First-principles data

PBE run on Cu3Au-type Pt₃Ni finished: net magnetization = 0.0 Bohr magnetons per atom
r²SCAN+rVV10 run on CuPdNiSn (space group F-43m), on the lattice of CuPdNiGa finished: net magnetization = 0.0 Bohr magnetons per atom
PBE run on CoFePt₂Ni₄ (space group No. 47), +0.8% biaxial strain in the (001) plane finished: net magnetization = 1.0 Bohr magnetons per atom
revTPSS run on Fe₃Al (space group No. 221), at 12 GPa finished: net magnetization = 1.7 Bohr magnetons per atom; vs observed: Fe3Al (Fm-3m) at ambient pressure: saturation moment per atom = 1.3 μB
r2SCAN run on BiCrMoO6 (space group P42nm) finished: net magnetization = 0.3 Bohr magnetons per atom
r2SCAN run on NaMnGe₃O₈ (space group No. 2) finished: net magnetization = 0.3 Bohr magnetons per atom
PBEsol run on SnVSe₄ (space group No. 7) finished: net magnetization = 0.2 Bohr magnetons per atom
optB88-vdW run on CdMn₂GeO₆ (space group No. 164), on the lattice of CdMn2SiO6 finished: net magnetization = 0.8 Bohr magnetons per atom
PBEsol run on Cr₂Te₃ (space group No. 163), +1% biaxial strain in the (0001) plane finished: net magnetization = 1.2 Bohr magnetons per atom; vs observed: unstrained Cr2Te3 (P-31c): net moment = 0.8 μB/atom (from magnetisation measurements)
PBEsol run on Fe6CoNi (space group Amm2), -0.5% biaxial strain in the (001) plane finished: net magnetization = 2.1 Bohr magnetons per atom
PBE+U run on Ag₂Ni₃SbO₈ (space group No. 166) finished: net magnetization = 0.2 Bohr magnetons per atom
PBEsol run on VFeC (space group P3m1), at 2 GPa finished: net magnetization = 0.3 Bohr magnetons per atom
r2SCAN run on TlNi₃F₇ (space group No. 74) finished: net magnetization = 0.0 Bohr magnetons per atom
LAK run on Ni₂H (space group No. 166), +1% uniaxial strain along [0001] finished: net magnetization = 0.4 Bohr magnetons per atom
revPBE run on FeMoPBi (space group No. 6) finished: net magnetization = 0.3 Bohr magnetons per atom
PBE run on Fe₃Co₂Pt (space group No. 10), -0.75% biaxial strain in the (001) plane finished: net magnetization = 2.0 Bohr magnetons per atom
r2SCAN run on NaMn₂BiO₄ (space group No. 129) finished: net magnetization = 0.0 Bohr magnetons per atom
rSCAN run on FeCl₂ (space group No. 12) (remark: not the ground state) finished: net magnetization = 0.0 Bohr magnetons per atom; vs observed: FeCl2 (R-3m): saturation moment per atom = 1.467 μB (single crystal, in a saturating field, 4.2 K, saturation magnetisation above the metamagnetic transition)
r2SCAN run on CsK₂Mn₂F₇ (space group No. 139) finished: net magnetization = 0.0 Bohr magnetons per atom
PW91 run on MnFeNi₂ (space group No. 47) finished: net magnetization = 1.9 Bohr magnetons per atom
LDA run on Mg14CuFeO16 (space group P4/mmm) finished: net magnetization = 0.1 Bohr magnetons per atom
PBEsol+U run on Ti₃VO₈ (space group No. 21) finished: net magnetization = 0.1 Bohr magnetons per atom
PBE+D3(BJ) run on NbWV₂Se₈ (space group No. 156), at 6 GPa finished: net magnetization = 0.1 Bohr magnetons per atom
PBEsol run on magnetite (Fe₃O₄), -1% uniaxial strain along [001] finished: net magnetization = 0.6 Bohr magnetons per atom; vs observed: unstrained Fe3O4 (inverse spinel, Fd-3m): saturation moment per atom = 0.586 μB (low temperature)
PBE run on AuFeV₂O₇ (space group No. 5) finished: net magnetization = 0.5 Bohr magnetons per atom
vdW-DF run on CoAgNi (space group No. 156), -2.25% uniaxial strain along [0001], other dimensions held (remark: doubtful) finished: net magnetization = 0.0 Bohr magnetons per atom
PBE run on ZrFeH₂ (space group No. 63) finished: net magnetization = 0.0 Bohr magnetons per atom
PBEsol+U run on Hf₂ZrVO₈ (space group No. 65), -1.2% biaxial strain in the (001) plane finished: net magnetization = 0.1 Bohr magnetons per atom
revTPSS run on Fe₂PdNi (space group No. 123) finished: net magnetization = 1.6 Bohr magnetons per atom
optB88-vdW run on CoTi₂O₄ (space group No. 227) finished: net magnetization = 0.2 Bohr magnetons per atom
LAK run on CrTaO₂S₂ (space group No. 65) finished: net magnetization = 0.5 Bohr magnetons per atom
PBE+D3(BJ) run on ordered MnSe₀.₂₅Te₀.₇₅ (space group No. 99), on the lattice of Fe4SeTe3 finished: net magnetization = 0.8 Bohr magnetons per atom